First-principles data

Formula; Space group; Case; Functional; Calculated bandgap [eV]; observed
tetragonal NbAs; I4_1md; uniaxial [001] strain of +3.6%; B3LYP; 0.00; unstrained NbAs (I41md): band gap 0 eV (metallic, no gap)
tetragonal MgCl2; P4_2/mnm; -; PBEsol+D3(BJ)-ATM; 4.70; MgCl2 (R-3m): band gap 9.2 eV